Mg2N (space group R-3m, No. 166), (0001) face / r2SCAN / γ_surf 0.6 J/m2
zinc-blende GeSi (space group F-43m) / HSE06+D3 / calculated electronic band gap 1.1 eV; vs measured: Si0.5Ge0.5 (alloy, amorphous): optical gap 1.45 eV (film, hydrogenated a-Si,Ge:H, about 50 at.% Ge, glow discharge, Tauc plot)
TeSe (space group P1) / HSE06 with spin-orbit coupling / difference between the direct and fundamental band gaps (HSE06+SOC) 0.07 eV / HSE06 band gap reduction due to spin-orbit coupling 0.14 eV
Ta3Ti (space group R3m, No. 160) / PBEsol / net spin moment 0.0 μB per atom
Cu2Ti3Nb2O12 (space group P-1) / DD-r²SCANH with spin-orbit coupling / offset of the lowest direct gap above the band gap computed with DD-r²SCANH 0.05 eV
MoO2 (molybdenum(IV) oxide) (space group P63/mmc, No. 194) / HSE06 / calculated electronic band gap 1.2 eV
BeGaAsTe (space group R3m) / r2SCAN / calculated electronic band gap 1.3 eV
PtGa2O5 (space group C2/c) / HSE06 / average volume per atom 10 Å³/atom
Ti3Li2O6 (space group I41/amd, No. 141) / r²SCAN, for the best-conducting or the mean polarisation / energy of the first plasmon for the polarisation of highest conductivity or averaged over polarisations 2.03 eV
TiTe3 (titanium tritelluride) (space group P21/m, No. 11), (101) face / r²SCAN+rVV10 / work function Φ 4.7 eV
W3N (space group R-3c, No. 167), (11-20) face / r2SCAN / work function Φ 4.8 eV
Pt6SbAsTe2 (space group R3m, No. 160) / r2SCAN / B0 61 GPa
W7Se6S8 (space group P-62c) / r²SCAN+rVV10 with the gap of HSE06, with independent particles / maximum principal index of refraction at λ = 1550 nm 3.52
K2Li2Ba4Ag4Po3Te9 (space group Pmm2), wavelength: 633, thickness: 10 / r²SCAN+rVV10 / polarization-dependent reflectance difference (633 nm) 41 points / red-green coordinate a* minus yellow-blue coordinate b* 38
antiperovskite rubidium auride oxide (space group Pm-3m, No. 221) / r2SCAN / average volume per atom 34 Å³/atom; vs measured: volume 33.29 Å³/atom (diffraction)
Mg8Cd2SeS9 (space group P3m1), temperature: 300 / r2SCAN / highest principal lattice thermal conductivity (LTC) at 300 K from an r2SCAN phonon BTE calculation 15.11 W/(m·K) / direction-averaged phonon thermal conductivity of the isotopically pure crystal at 300 K from the Boltzmann transport equation with r2SCAN 11.63 W/(m·K) / 4-phonon to total scattering rate ratio for heat-carrying modes (phonon BTE, r2SCAN, 300 K) 15.5 % / cutoff MFP giving half of the total lattice thermal conductivity at 300 K by the BTE with the r2SCAN meta-GGA 35.0 nm / BTE-calculated LTC along the a axis at 300 K using r2SCAN 15.11 W/(m·K) / lattice thermal conductivity along the b axis at 300 K (BTE, r2SCAN) 15.11 W/(m·K)